Fe3Ge in Pm-3m was studied in r2SCAN, where its volume equals 12.3 Å³/atom. As measured, Fe3Ge (P63/mmc) has a volume of 12.21 Å³/atom (diffraction).